SevenNet-0 (machine-learned potential) run on IrNi3 (#166) finished: shear modulus (Hill average) = 75.31 GPa, Young's modulus (Hill average) = 205.1 GPa, elastic constant C11 = 391.3 GPa, elastic constant C12 = 211.7 GPa, elastic constant C13 = 147.3 GPa, elastic constant C33 = 432.6 GPa
PBE run on InSn5 (#22) finished: formation energy = 0.04 eV/atom
PBE run on zinc-blende BP (F-43m), +1.5% uniaxial strain along [111] (remark: without LO-TO splitting) finished: highest zone-center phonon frequency = 796 cm-1; vs measured: unstrained BP (zinc blende, F-43m): highest zone-centre phonon = 794 cm⁻¹ (300 K, Raman scattering)
LDA run on NaNO2 (Imm2) finished: lowest optical phonon at the zone centre (negative if imaginary) = 150.8 cm⁻¹
r2SCAN run on RuCuAl4 (#123), +1% biaxial strain in the (001) plane finished: density of states within about 0.2 eV of the Fermi level = 0.320 states/eV per atom, energy relative to the unstrained cell = 2.189 meV/atom, mean in-plane stress, positive in tension = 2.069 GPa
r2SCAN run on rutile MnF2 (P42/mnm) finished: bulk modulus = 101 GPa; vs measured: bulk modulus = 89.1 GPa (rutile, 293 K, isothermal, Hill average of single-crystal constants, pulse ultrasonic)
PBE run on Bi3Ge (#8) finished: density = 8.949 g/cm³, mean distance to the nearest neighbour = 2.925 Å, lattice constant a = 8.051 Å, lattice constant b = 4.338 Å, lattice constant c = 8.131 Å, β of the conventional cell = 113.9 °
LDA run on Cs2In2Br3F3 (#160), +2.4% biaxial strain in the (0001) plane finished: strain normal to the (0001) plane = -1.808 %
PBE run on Mo6SbTe8 (R-3) finished: density of states within about 0.4 eV of the Fermi level = 0.439 states/eV per atom
PBEsol run on LaRu3As2 (#191), +1.6% biaxial strain in the (0001) plane finished: density of states within about 0.2 eV of the Fermi level = 0.654 states/eV per atom, mean in-plane stress, positive in tension = 3.791 GPa
PBE+D3(BJ) run on Si2CO2 (I-4m2) finished: bulk modulus = 74 GPa
PBE run on Mn2TaSi2 (#57) finished: net magnetic moment = 0.00 μB/atom